{"formula": "ZrHf2C3", "sg": "Immm, no. 71", "case": "(001)-oriented surface, 19.8 Å thin film", "xc": "DFT-PBE", "mean nearest-neighbour (NN) spacing [angstrom]": 2.287, "geometric slab thickness excluding atomic radii [angstrom]": 18.07, "minimum interatomic distance [angstrom]": 2.180}
{"formula": "PdPtTe4", "sg": "P21/c, no. 14", "case": "(010)-oriented surface, 6.8 Å thin film", "xc": "DFT-PBEsol", "conduction band minimum below the vacuum level [eV]": 4.68}
{"formula": "AlB5N6", "sg": "Cm", "case": "Se substituting for N (site 2 of 6), 1 in 18", "xc": "r²SCAN+rVV10", "remark": "doubtful: it includes the strain energy of another functional's geometry", "substitutional energy [eV]": 4.80}
{"formula": "Nb2Ta3", "sg": "C2/m, no. 12", "case": "(001)-oriented surface, 15.4 Å thin film", "xc": "DFT-PBEsol", "density of states within about 0.2 eV of the Fermi energy [states/eV per atom]": 1.125}
{"formula": "tetragonal barium peroxide", "case": "(001)-oriented surface, 6.9 Å thin film", "xc": "DFT-PBEsol", "ionization potential (IP) [eV]": 4.38}
{"formula": "BiAsSb2S6", "sg": "Cm, no. 8", "xc": "DFT-HSE06", "remark": "doubtful: it includes the strain energy of another functional's geometry", "ΔH_mix relative to BiSbS3 (C2/m) and AsSbS3 (C2/m) [meV per atom]": 5.589}
{"formula": "gamma-GaSe", "sg": "R3m", "case": "sheet, 3 layers", "xc": "PBE+D3", "calculated E_gap [eV]": 1.37, "measured": "GaSe (R3m): band gap = 3.5 eV (film, doped, 1 layer, 77 K, Scanning tunnelling spectroscopy)"}
{"formula": "rutile-type zinc fluoride", "xc": "DFT-r2SCAN", "calculated E_gap [eV]": 4.28, "measured": "band gap = 7.0 eV"}
{"formula": "PbBaSSe", "sg": "R3m, no. 160", "case": "neutral vacancy on the selenium sublattice (V_Se), vs. pure elements, 28 atoms/cell", "xc": "DFT-PBE", "energy of formation [eV]": 2.93}
{"formula": "alumina (Al2O3)", "sg": "R-3, no. 148", "case": "(11-20)-oriented surface, 4.8 Å thin film", "xc": "DFT-PBEsol", "calculated E_gap [eV]": 3.51, "measured": "bulk Al2O3 (α (sapphire), R-3c): band gap = 8.8 eV"}
{"formula": "CaMg3", "sg": "Fm-3m", "xc": "DFT-r2SCAN", "density of states within about 0.4 eV of the Fermi energy [states/eV per atom]": 0.480}
{"formula": "Co6ZrSi4Ge2", "sg": "P3m1, no. 156", "xc": "WC", "atomic volume [Å³ per atom]": 12.2}
{"formula": "niobium disulfide (NbS2)", "sg": "R-3m, no. 166", "case": "isolated sheet, 3-layer slab", "xc": "LDA+SOC", "calculated E_gap [eV]": 0.00, "measured": "bulk NbS2 (2H, P63/mmc): band gap = 0 eV (a metal, no gap)"}
{"formula": "AlGa3As4", "sg": "P3m1, no. 156", "case": "(11-20)-oriented surface, 10.1 Å thin film", "xc": "CHGNet 0.3.0+D3(BJ) (machine-learned potential)", "surface energy per unit area [J/m²]": 0.52}
{"formula": "InGaN2", "sg": "R3m", "case": "neutral N vacancy (next to 3 Ga and 1 In), 28-atom cell", "xc": "DFT-PBEsol", "average nearest-neighbor outward relaxation at the defect site [angstrom]": 0.048, "maximum host-atom displacement [angstrom]": 0.330}
{"formula": "Rb4SeS4", "sg": "P-43m, no. 215", "xc": "MACE-MPA-0 (machine-learned potential)", "heat of formation [eV/atom]": -0.68}